Ni<sub>2</sub>Zr in Fd-3m, cubic by PBEsol -> formation energy -0.4 eV/atom
CNa<sub>4</sub>SeTl<sub>2</sub> in R-3m, rhombohedral by rev-vdW-DF2 (remark: doubtful: it includes the strain energy of another functional's geometry) -> formation energy 0.2 eV/atom
zinc-blende cadmium sulfide by SevenNet-0+D3(BJ) (machine-learned potential) -> formation energy -0.7 eV/atom [expt.: formation enthalpy = -147.6 kJ/mol, or -0.7651 eV/atom (powder, 298 K, oxide melt drop solution calorimetry)]
SiV in Cmmm, orthorhombic by r2SCAN -> formation energy -0.3 eV/atom